Calculated properties

MS2 run on NiCu4 in R-3m, rhombohedral finished: electronic DOS in a window of about ±0.2 eV centered on the Fermi energy = 0.472 states/eV per atom
PBE+D3(BJ) run on silica in I4_1/amd, tetragonal (remark: doubtful: it includes the strain energy of another functional's geometry) finished: energy difference ΔE with respect to the P3221 phase = 49.61 meV atom⁻¹
PET-MAD-S 1.6 (machine-learned potential) run on SrPdO2 in P4/mmm, tetragonal, +2% (100) biaxial strain finished: V/N = 15 Å3/atom
GGA-PBEsol run on TiNiSb in F-43m finished: electronic DOS in a window of about ±0.2 eV centered on the Fermi energy = 1.067 states/eV per atom, Fermi-surface average of vF = 2.513 10⁵ m/s, orientationally averaged unscreened plasma frequency = 3.626 eV, product of resistivity and electron mean free path, averaged over directions = 10.75 10⁻¹⁶ Ω m²
GGA-PBE run on Mn2PdZn in P4/mmm, tetragonal, +0.5% (001) biaxial strain finished: lattice parameter a = 3.180 Å, lattice parameter c = 5.775 Å, D_calc = 8.010 g/cc, average nearest-neighbor distance = 2.666 Å, shortest bond length from Mn to its first coordination sphere = 2.660 Å, distance from manganese to the furthest atom in its first coordination sphere = 3.180 Å
PET-MAD-S 1.6+D3(BJ) (machine-learned potential) run on BaLiTeF in P4/nmm, tetragonal (remark: without LO-TO splitting) finished: maximum zone-center phonon frequency (no LO-TO splitting) = 379 1/cm
PET-MAD-S 1.6 (machine-learned potential) run on SiGe in Ama2, +1.6% uniaxial strain along [100] finished: minimum optical phonon frequency ω_min at the Γ point (imaginary modes negative) = 76.62 1/cm
PET-MAD-S 1.6 (machine-learned potential) run on SiC in P63/mmc finished: V/N = 8 Å3/atom [experimental value: SiC (R3m): volume = 10.33 Å³/atom (diffraction)]
SevenNet-l3i5 (machine-learned potential) run on ordered Zn0.5Cd0.5SnO3 in Cm, monoclinic, [001] axis strained uniaxially by -2.25% finished: E_strain = 0.745 meV atom⁻¹, σ_uniaxial (tensile > 0) = -0.816 GPa
SevenNet-l3i5 (machine-learned potential) run on ordered TiSi0.75Ge0.25 in P2/m, monoclinic (remark: doubtful) finished: bulk modulus K = 110 GPa
rev-vdW-DF2 run on BaSnZr2O6 in P4/mmm, at 2 GPa finished: computed Eg (direct) = 3.168 eV
rev-vdW-DF2 run on SiH in P-3m1, trigonal (remark: without LO-TO splitting) finished: maximum zone-center phonon frequency (no LO-TO splitting) = 2121 1/cm
GGA-PBE run on AgCdInSb2 in Cmc21, +2% biaxial strain in the (001) plane, other dimensions held finished: average nearest-neighbor distance = 2.947 Å, shortest bond length from In to its first coordination sphere = 2.999 Å, distance from indium to the furthest atom in its first coordination sphere = 3.207 Å
PET-OMat-S (machine-learned potential) run on In4SbP3 in P-43m, +2.4% biaxial strain in the (001) plane (remark: without LO-TO splitting) finished: maximum zone-center phonon frequency (no LO-TO splitting) = 275 1/cm
GGA-PBEsol run on Al4Sb3P in P-43m finished: bulk modulus K = 60 GPa
SCAN run on L12 Pd3Fe in Pm-3m, cubic finished: electronic DOS in a window of about ±0.2 eV centered on the Fermi energy = 0.589 states/eV per atom, Fermi-surface average of vF = 3.768 10⁵ m/s, spin polarization near the Fermi level = -52.72 %, largest single-site spin moment (m_max) = 3.504 μ_B [experimental value: ordered moment = 2.73 μB (Cu3Au type, for Fe, 300 K, neutron diffraction and magnetization)]